formula & space group & system & theory & remark & result & expt. \\
\hline
Ag2NiGeTe4 & I-42m, #121 & - & PET-OMat-S (machine-learned potential) & - & lowest zone-centre optic mode frequency (negative when imaginary) -63.28 1/cm & - \\
ordered Ru2Ge0.5Si0.5 & P-6m2, #187 & at 2 GPa & PBEsol & - & theoretical energy gap 0.00 eV & - \\
NbTi3O8 & Pmm2, #25 & -1.2% biaxial strain in the (010) plane & r²SCAN & doubtful & density of states within about 0.4 eV of the Fermi energy 0.317 states/eV per atom & - \\
ZrWMo2N4 & P-3m1, #164 & - & PBE & - & V/N 10.6 Å^3/atom & - \\
NbWS4 & P-6m2, #187 & - & LDA & - & density of states within about 0.2 eV of the Fermi energy 0.425 states/eV per atom & - \\
InZnSiN3 & Cc & - & r²SCAN & - & orientationally averaged effective hole mass (harmonic average) 0.812 m_e & - \\
BTaO4 & I4_1/amd, #141 & - & PBEsol & - & static relative permittivity 14.3 & - \\
MnFe3 & C2/m, #12 & +0.75% uniaxial strain along [100] & LDA & - & density of states within about 0.2 eV of the Fermi energy 1.638 states/eV per atom; mean Fermi velocity ⟨vF⟩ 2.945 10⁵ m/s; strain energy 0.952 meV atom⁻¹; applied uniaxial stress (σ > 0 for tension) 4.258 GPa & - \\
Y2AuAlSe5 & P3m1 & - & rev-vdW-DF2 & - & formation energy per atom -1.11 eV/atom & - \\
TaMo2ReS8 & Pmm2, #25 & - & HSE06 & - & theoretical Eg^dir 2.015 eV & - \\
IrAl & P3m1, #156 & -2% biaxial strain in the (0001) plane & MACE-MPA-0 (machine-learned potential) & - & V/N 14.1 Å^3/atom & - \\
AgCrHfS4 & P2/m, #10 & - & PET-OMat-S (machine-learned potential) & - & V/N 20.5 Å^3/atom & - \\
HfCoNi2Si4 & Pm, #6 & - & SevenNet-l3i5 (machine-learned potential) & without LO-TO splitting & highest optical phonon frequency at Γ 467 1/cm & - \\
WS2 (tungsten disulfide) & - & two-dimensional (2D) nanosheet, +1.6% uniaxial strain in its plane, at right angles to a shortest lattice vector & HSE06@PBE & - & CBM depth below vacuum 3.68 eV & - \\
CoSb2 (cobalt diantimonide) & Pnnm, #58 & +2% uniaxial strain along [010], other dimensions held & PBEsol & - & mean nearest-neighbour distance 2.534 Å; shortest Co–neighbor distance in the first coordination shell 2.534 Å; longest Co–neighbour distance in the first coordination sphere 2.551 Å & - \\
CuH4VO4 & P-1 & - & rVV10 & - & D_calc 3.146 g/cm3; mean nearest-neighbour distance 1.178 Å; length of lattice vector a 2.996 Å; V-site bond length averaged over the 6 nearest neighbours 2.039 Å & - \\
NaSbO3 (sodium antimonate) & R-3, #148 & on the lattice of AgSbO3 & PBE & - & mean nearest-neighbour distance 2.098 Å; Na-site bond length averaged over the 3 nearest neighbours 2.381 Å & - \\
Fe3NiB4 & Pmn2_1, #31 & - & SevenNet-0 (machine-learned potential) & - & lowest zone-centre optic mode frequency (negative when imaginary) 97.28 1/cm & - \\
BaAlSi & P-6m2 & -0.5% biaxial strain in the (0001) plane & r²SCAN & - & out-of-plane strain normal to (0001) 0.259 % & - \\
ordered W0.25Mo0.75O3 & Pm, #6 & +0.5% biaxial strain in the (001) plane & PBE0 & - & theoretical Eg^dir 4.410 eV & - \\
CdAg & Pm-3m & - & TPSS & - & V/N 18.7 Å^3/atom & volume = 18.46 Å³/atom (diffraction) \\
cubic ZrO2 & Fm-3m & - & PBE & - & V/N 11.2 Å^3/atom & volume = 11.34 Å³/atom (diffraction) \\
Zn2MnSi & Fm-3m, #225 & at 12 GPa & PBE & - & net magnetic moment μ 0.83 μ_B/atom & - \\
α-gallium & - & -0.5% biaxial strain in the (100) plane & PBEsol & doubtful: the k-mesh, or the interpolation on it, may be too coarse & strain energy 0.275 meV atom⁻¹; average in-plane stress (tensile positive) -0.542 GPa & - \\